Calculated properties

Within HSE06 hybrid DFT, a monoclinic Pd2Au5Ag2(001) slab (C2/m) (8.1 Å film) is found to have an electron work function of 4.73 eV.

Within MS-B86bl, Cd substituting for Sc in MgScNO (P4/mmm) (1 in 8) is found to have a calculated largest energy gap near the Fermi level of 1.585 eV and a calculated HOMO-LUMO energy gap ΔE_HL of 0.000 eV.

Within r2SCAN+D3(BJ), a two-dimensional structure of orthorhombic BaSeS (Cmcm) (3 layers) is found to have a cleavage energy E_cl of 0.39 J/m².

O-site H (4-fold site) in orthorhombic NiCu3O6 (Cmmm) (1 in 18) was studied in HSE06 hybrid DFT (remark: doubtful: it includes the strain energy of another functional's geometry), where its substitution energy equals 0.99 eV.

an orthorhombic Ca2Zn3(100) slab (Immm) (6.6 Å film) was studied in r2SCAN meta-GGA, where its DOS near E_F (about ±0.2 eV) equals 0.616 states/eV per atom.

A two-dimensional structure of monoclinic TiSn4Se10 (C2/m) (1 layer) was studied in DFT-LDA, where its electron work function equals 5.83 eV.

Within DFT (PBEsol), orthorhombic BaSr2O3 (Immm) (remark: without LO-TO splitting) is found to have an ω_max(Γ) of 345 cm-1.

Within DFT (PBEsol), orthorhombic LiMnZrS4 (Imma) is found to have a largest single-site spin moment (m_max) of 3.406 μB.

Within LDA (VWN), L12 YbPd3 is found to have a DOS near E_F (about ±0.4 eV) of 4.371 states/eV per atom.

Cu-site Bi in monoclinic H2CuSe2O6 (P2_1/c) (1 in 4) was studied in PET-OMat-S (machine-learned potential) (remark: not the ground state), where its substitution energy equals -1.06 eV.

A neutral Te vacancy (7-fold site) in orthorhombic Sc7As2Te2 (Imm2) (33-atom cell) was studied in HSE03 (remark: doubtful: the average over energy may be far from the value at the Fermi level itself, and can even change the other way), where its DOS near E_F (about ±0.4 eV) equals 0.700 states/eV per atom.

a tetragonal Cu8As(100) slab (I4/mmm) (7.7 Å film) was studied in r2SCAN meta-GGA, where its mean nearest-neighbour (NN) spacing equals 2.444 Å, its vertical distance between the film's topmost and bottommost nuclei equals 6.215 Å and its minimum nearest-neighbour distance equals 2.395 Å.

Within DFT (PBEsol), Ca4MgTeS4 (Immm) is found to have a volume of 23.1 Å3/atom.

orthorhombic ZrSe2 (Pca2_1) was studied in HSE06@PBE, where its calculated largest energy gap near the Fermi level equals 1.513 eV and its calculated HOMO-LUMO energy gap ΔE_HL equals 1.513 eV. Measurements on ZrSe2 (P-3m1) find a band gap of 1.18 eV.

Within HSE06 hybrid DFT, a slab cut parallel to the (010) plane of NiCu2Al2 (about 7 Å thick ({001} on the underlying tetragonal axes)) is found to have a calculated bandgap energy of 0.00 eV.

Within HSE06 hybrid DFT, Al-site Mg in 2H Cu3Al martensite (1 in 8) is found to have a DOS near E_F (about ±0.4 eV) of 0.254 states/eV per atom.

Within HSE06+D3, a two-dimensional structure of hexagonal Ga2TeSe (P6_3mc) (3 layers) is found to have an effective mass of electrons of 0.16 m₀.

Within r2SCAN meta-GGA, Zn2Sn2As2PSb (P1) is found to have a unit-cell parameter a of 5.937 Å, a b of 5.926 Å, a c-axis lattice parameter of 7.243 Å, a ρ of 5.354 g/cm^3, a mean nearest-neighbour (NN) spacing of 2.471 Å and a mean interatomic distance between arsenic and its 4 nearest neighbouring atoms of 2.562 Å.

Within mBEEF, a tetragonal CaFeC(101) slab (P4/nmm) (12.6 Å film) is found to have a DOS near E_F (about ±0.2 eV) of 0.559 states/eV per atom.

Rb2CdNiF6 (Fm-3m) was studied in mBJ (remark: not the ground state), where its total magnetic moment per atom equals 0.20 Bohr magnetons per atom.

A neutral O vacancy (site 3 of 4) in MgZrNb2O8 (P2) (48-atom cell) was studied in r2SCAN meta-GGA (remark: doubtful: two programs disagree under PBEsol), where its net spin magnetic moment per cell equals 2 μB.

hexagonal Sc6CuTeSe (P-6) was studied in DFT (PBEsol), where its DOS near E_F (about ±0.4 eV) equals 1.118 states/eV per atom, its Hill shear modulus equals 47.97 GPa, its E_Hill equals 120.1 GPa, its largest normal-mode wavenumber at the simulation cell's Brillouin-zone center equals 242.9 cm-1, its enthalpy of mixing ΔH_mix from the P-62m end members Sc6CuTe2 and Sc6CuSe2 equals 3.907 meV per atom and its Poisson's ratio from the Hill-averaged bulk and shear moduli equals 0.252.

Within HSE06 hybrid DFT, monoclinic SnGe2STe2 (Pm) is found to have a calculated largest energy gap near the Fermi level of 1.086 eV and a calculated HOMO-LUMO energy gap ΔE_HL of 1.086 eV.

Within PET-MAD-S 1.6 (machine-learned potential), Ge6TeSe5 (Cm) (remark: doubtful: it relaxed to a cell whose proportions differ from the given one's by over 8%) is found to have a ΔE_f of -0.14 eV/atom.